{"formula": "BaMgMnBi2", "sg": "Pnma", "xc": "DFT (r2SCAN)", "magnetic moment [μB/atom]": 0.00}
{"formula": "Cs2NiO2(O2)", "sg": "C2/c", "xc": "r2SCAN+U", "magnetic moment [μB/atom]": 0.29}
{"formula": "La2CAs", "sg": "I-42d", "xc": "DFT (r2SCAN)", "magnetic moment [μB/atom]": 0.00}
{"formula": "Tl2Ra2O5", "sg": "Cc", "xc": "DFT (PBE)", "magnetic moment [μB/atom]": 0.00}
{"formula": "TmInF6", "sg": "P-6", "xc": "DFT (r2SCAN)", "remark": "4f moments left out", "magnetic moment [μB/atom]": 0.00}
{"formula": "SmZn5", "sg": "P6/mmm", "xc": "DFT (PBE)", "remark": "4f moments left out", "magnetic moment [μB/atom]": 0.00}
{"formula": "α-TiNI", "xc": "r2SCAN+D4", "magnetic moment [μB/atom]": 0.00}
{"formula": "GdMg5Cu2", "sg": "Immm", "xc": "DFT (PBE)", "magnetic moment [μB/atom]": 0.00}
{"formula": "ScAg2In", "sg": "Fm-3m", "xc": "DFT (r2SCAN)", "magnetic moment [μB/atom]": 0.00}
{"formula": "PaO2Br", "sg": "Cmcm", "xc": "r2SCAN+rVV10", "magnetic moment [μB/atom]": 0.00}
{"formula": "LaNi3Si3", "sg": "Pm-3n", "xc": "DFT (r2SCAN)", "magnetic moment [μB/atom]": 0.00}
{"formula": "LiLa2OsO6", "sg": "C2/m", "xc": "hybrid DFT (HSE06)", "magnetic moment [μB/atom]": 0.00}
{"formula": "BeB2C2", "sg": "Pmc2_1", "xc": "DFT (r2SCAN)", "magnetic moment [μB/atom]": 0.00}
{"formula": "Ca2CuAs2", "sg": "P6_3/mmc", "xc": "DFT (r2SCAN)", "magnetic moment [μB/atom]": 0.00}
{"formula": "FeCl2", "sg": "Pnnm", "xc": "r2SCAN+U+rVV10", "magnetic moment [μB/atom]": 0.00, "lab value": "FeCl2 (R-3m): saturation moment per atom = 1.467 μB (single crystal, in a saturating field, 4.2 K, saturation magnetisation above the metamagnetic transition)"}
{"formula": "CaNi3Cu2", "sg": "P6/mmm", "xc": "DFT (r2SCAN)", "remark": "the magnetic order is undecided", "magnetic moment [μB/atom]": 0.10}